Task: estimate the DFT (LDA) result for zinc-blende BeSe [F-43m] (-1% uniaxial strain along [110]).
Answer: average volume per atom 16 Å³/atom

Task: estimate the DFT (r2SCAN) result for TiSi3O8 [Fmm2, no. 42].
Answer: crystallographic density D_x 1.874 g/cc, average nearest-neighbor distance ⟨d_NN⟩ 1.625 Å, lattice constant a 5.376 Å, length of lattice vector b 12.79 Å, c 13.41 Å and mean bond length between the Ti site and its 4 nearest neighbours 1.797 Å

Q: What does PET-OMAD-S (machine-learned potential) give for Mg2Zn3Se2Te3 [R3m]?
A: The elastic constant C44 is 15.52 GPa, the Poisson's ratio ν_H in the Hill approximation is 0.329, the v_L (polycrystal) is 3.845 km s⁻¹, the transverse acoustic velocity v_T in polycrystalline form is 1.943 km s⁻¹ and the θ_D from the mean sound velocity is 215.1 K.

Task: estimate the DFT (r2SCAN) result for ZrHf3Se8 [P-42m, no. 111].
Answer: calculated band-gap energy 0.7 eV

Task: estimate the DFT (PBE) result for PbLi [Fd-3m, no. 227] (same cell size and shape as LiIn).
Answer: density of states within about 0.2 eV of the Fermi energy 0.347 states/eV per atom and mean carrier speed at the Fermi energy 7.135 10⁵ m/s

Task: estimate the rSCAN result for GeZrCSn [Pmm2, no. 25].
Answer: density of states within about 0.2 eV of the Fermi energy 0.459 states/eV per atom and mean carrier speed at the Fermi energy 4.733 10⁵ m/s

Task: estimate the PET-OMat-S (machine-learned potential) result for MoZrN2 [R-3m, no. 166] (-0.75% (10-10) biaxial strain).
Answer: average volume per atom 11 Å³/atom

Task: estimate the SevenNet-0 (machine-learned potential) result for TiZr2Sr3O9 [Cmmm, no. 65].
Answer: average volume per atom 14 Å³/atom

Task: estimate the DFT (LDA) result for CaMn2SbBi [P3m1, no. 156] (+1.6% axial strain along [11-20] at fixed cross-section).
Answer: average nearest-neighbor distance ⟨d_NN⟩ 2.672 Å, shortest Ca–neighbor distance in the first coordination shell 3.096 Å and maximum distance from Ca to its first-shell neighbors 3.177 Å

Task: estimate the DFT (PBE) result for Cu2CaO2 [I41/amd, no. 141] (-0.8% axial strain in the [110] direction) (remark: doubtful).
Answer: uniaxial stress (tension positive) -0.474 GPa

Q: What does hybrid DFT (HSE06) give for CdZnSSe [P3m1]?
A: The calculated min. direct gap is 1.605 eV.
Measurements on Cd0.5Zn0.5S0.5Se0.5 (wurtzite, P63mc) find a band gap of 2.45 eV (film, 300 K, optical transmission).

Task: estimate the r2SCAN+rVV10 result for MgTi2O4 [Fd-3m] (+2% biaxial strain in the (001) plane).
Answer: density of states within about 0.4 eV of the Fermi energy 0.442 states/eV per atom, near-E_F spin polarization 78.99 % and max. atomic spin moment m_s 0.818 Bohr magnetons